Task: estimate the DFT-HSE06 result for Cs3Ag3As2 (R-3m, #166).
Answer: theoretical least direct gap 2.12 eV

Task: estimate the r2SCANh result for β-TaON (P21/c).
Answer: theoretical least direct gap 3.30 eV, theoretical band gap with spin-orbit coupling 3.06 eV, density 11.02 g/cm³ and energy above competing phases -55 meV/atom
Experiment gives it a smallest direct gap of 2.67 eV (powder, optical) and a band gap of 2.5 eV (approximate value).

Task: estimate the DFT-HSE06 result for Ag2MnCO2F6 (C2/m).
Answer: theoretical least direct gap 3.07 eV

Q: What does DFT-HSE06 give for Cu3TaSe3S (R3m, #160)?
A: The theoretical least direct gap is 3.10 eV and the theoretical band gap with spin-orbit coupling is 2.47 eV.

Task: estimate the DFT-HSE06 result for RbBaNbO4 (P21/c, #14).
Answer: theoretical least direct gap 5.93 eV

Q: What does DFT-HSE06 give for Na2Mn2S3 (C2/c, #15)?
A: The theoretical least direct gap is 3.53 eV.

Q: What does DFT-HSE06 give for Cu10W8O29 (C2/m)?
A: The theoretical least direct gap is 1.01 eV, the theoretical band gap with spin-orbit coupling is 0.84 eV, the density is 6.70 g/cm³ and the energy above competing phases is 13 meV/atom.

Task: estimate the DFT-HSE06 result for Cs9MgAs8Cl7 (P-42m, #111).
Answer: theoretical least direct gap 1.86 eV and theoretical band gap with spin-orbit coupling 1.85 eV

Q: What does DFT-HSE06 give for Na2BeB2O5 (P21, #4)?
A: The theoretical least direct gap is 5.31 eV.

Q: What does r2SCAN+U give for Ni3SiO5 (R-3m, #166)?
A: The theoretical least direct gap is 3.42 eV.

Task: estimate the HSE06+D3 result for C28H2O10N28S4 (C2/m, #12).
Answer: theoretical least direct gap 3.28 eV, density 1.82 g/cm³ and energy above competing phases 475 meV/atom

Q: What does DFT-HSE06 give for KNaBa2S3 (R3m, #160)?
A: The theoretical least direct gap is 3.69 eV.

Q: What does DFT-HSE06 give for Cs(O2)2Cl (I4/mmm, #139)?
A: The theoretical least direct gap is 2.97 eV and the theoretical band gap with spin-orbit coupling is 2.92 eV.

Q: What does r2SCAN+U give for Ga2Mo3O12 (I-42d, #122)?
A: The theoretical least direct gap is 3.61 eV.

Q: What does r2SCAN+rVV10 give for Cu2PO4 (C2/c)?
A: The theoretical least direct gap is 1.08 eV.

Task: estimate the DFT-HSE06 result for YFeO3 (R3c, #161).
Answer: theoretical least direct gap 4.05 eV and theoretical band gap with spin-orbit coupling 3.99 eV
As measured, YFeO3 (Pnma) has a band gap of 2.58 eV and a band gap of 2.58 eV (indirect, n-type).

Task: estimate the DFT-r2SCAN result for YMo2N5 (C2/c, #15).
Answer: theoretical least direct gap 0.21 eV

Q: What does r2SCANh give for Sr2Ga2O5 (Pbca)?
A: The theoretical least direct gap is 4.66 eV, the theoretical band gap with spin-orbit coupling is 4.66 eV, the density is 5.11 g/cm³ and the energy above competing phases is -1 meV/atom.

Q: What does DFT-r2SCAN give for Mg3TiO5 (Cmme, #67)?
A: The theoretical least direct gap is 3.32 eV.

Q: What does r2SCAN+U give for Cu3HgMnAsO6 (C2, #5)?
A: The theoretical least direct gap is 0.58 eV.

Q: What does DFT-r2SCAN give for Ag3RhHfO5 (C2/m) (no spin)?
A: The theoretical least direct gap is 1.58 eV.

Task: estimate the r2SCAN+U result for CaTiO2 (R-3m, #166).
Answer: theoretical least direct gap 1.16 eV

Task: estimate the DFT-HSE06 result for CuZnGaS3 (I212121).
Answer: theoretical least direct gap 2.31 eV and theoretical band gap with spin-orbit coupling 2.31 eV

Task: estimate the DFT-HSE06 result for Zn2SiSe4 (I-4, #82).
Answer: theoretical least direct gap 2.77 eV and density 4.78 g/cm³